When Cu2InAlS4 in I-42m is calculated with HSE12s, the volume is 20 Å³ per atom.
We ran HSE06 on Nb3Rh in Pm-3n (-0.75% biaxial strain in the (001) plane) and found that its volume is 17 Å³ per atom. Measurements on unstrained Nb3Rh (Pm-3n) find a volume of 16.73 Å³/atom (diffraction).
We ran LDA on CdZn₂Te₃ (cadmium zinc telluride) in #9 (biaxial ε_∥ = +0.75%, (001) plane) and found that its volume is 30 Å³ per atom.
We ran HSE06 on the Ba-Ag-Bi compound BaAgBi in #194 and found that its volume is 34 Å³ per atom. As measured, it has a volume of 32.39 Å³/atom (diffraction).
When the Nb-Ru compound NbRu in #129 is calculated with PBEsol, the volume is 16 Å³ per atom. In experiments on NbRu (P4/mmm), the volume is 15.88 Å³/atom (diffraction).
When Hf2WN3 in Immm is calculated with PBEsol, the volume is 11 Å³ per atom.
We ran PET-MAD-S 1.6 (machine-learned potential) on MgHgTe₂ (magnesium mercury telluride) in #156 and found that its volume is 35 Å³ per atom.
We ran r2SCAN on In3NPSb in Cm and found that its volume is 25 Å³ per atom.
When TiCu2Al2 in I4/mmm is calculated with PBEsol, the volume is 14 Å³ per atom.
We ran r2SCAN+rVV10 on Fe2Mn2Al in R-3m and found that its volume is 13 Å³ per atom.
We ran vdW-DF-cx on Pb4 S4 Se1 Sn1 in #166 and found that its volume is 26 Å³ per atom.
When Hg2 Na2 Se1 Te1 in #12 is calculated with PET-MAD-S 1.6 (machine-learned potential), the volume is 31 Å³ per atom.
We ran MACE-MPA-0 (machine-learned potential) on the Ti-Ta-In compound Ti₃TaIn₂ in #123 (at p = 10 GPa) and found that its volume is 18 Å³ per atom.
When Cd₃SnTe₄ (cadmium tin telluride) in #121 is calculated with mBEEF, the volume is 38 Å³ per atom.
We ran LDA+U on Ba₃HfTi₂O₉ (barium hafnium titanium oxide) in #164 and found that its volume is 13 Å³ per atom.
We ran HSE03 on the V-Mo-Ti-Cr compound V₆Mo₃TiCr₂ in #71 and found that its volume is 14 Å³ per atom.
We ran SCAN on the Ca-Y compound Ca₃Y in #221 and found that its volume is 40 Å³ per atom.
We ran PBEsol on L21 TiCo₂Al and found that its volume is 12 Å³ per atom.
We ran r2SCAN on NaBeP (sodium beryllium phosphide) in #129 and found that its volume is 16 Å³ per atom.
We ran MS0 on Hg1 S1 Te4 Zn4 in #160 and found that its volume is 28 Å³ per atom.
We ran r2SCAN on ScInAl₂N₄ (scandium indium aluminum nitride) in #160 (biaxial ε_∥ = +1%, (0001) plane) and found that its volume is 10 Å³ per atom.
We ran TM on the Ba-La-Al compound BaLa₃Al₈ in #156 and found that its volume is 23 Å³ per atom.
When PoAlGaO4 in I-4m2 is calculated with PBEsol, the volume is 19 Å³ per atom.
When AlB2-type scandium diboride in #191 (under uniaxial strain of +3% in the [0001] direction) is calculated with SevenNet-0 (machine-learned potential), the volume is 10 Å³ per atom. As measured, unstrained ScB2 (P6/mmm) has a volume of 10.08 Å³/atom (diffraction).
When As1 P5 Sn6 in #8 is calculated with rVV10, the volume is 27 Å³ per atom.
When SnSi₃ (tin silicide) in #156 (under uniaxial strain of -3% in the [0001] direction) is calculated with r2SCAN, the volume is 23 Å³ per atom.
When Ag₂CaCl₄ (silver calcium chloride) in #12 is calculated with r2SCAN, the volume is 26 Å³ per atom.
When the Nb-Cu-Ga compound Nb₄CuGa in #97 is calculated with PBEsol, the volume is 16 Å³ per atom.
When Al2 Ge1 S1 in #122 (biaxial ε_∥ = -1%, (110) plane) is calculated with HSE06, the volume is 22 Å³ per atom.
When the Al-Mo compound AlMo₄ in #87 is calculated with mBEEF, the volume is 15 Å³ per atom.
We ran PET-MAD-S 1.6 (machine-learned potential) on SrZn₂GaGe (strontium zinc gallium germanide) in #44 and found that its volume is 20 Å³ per atom.
We ran Stillinger-Weber (force field) on Cd3 Hg2 S4 Te1 in #44 (biaxial ε_∥ = -3%, (100) plane) and found that its volume is 26 Å³ per atom.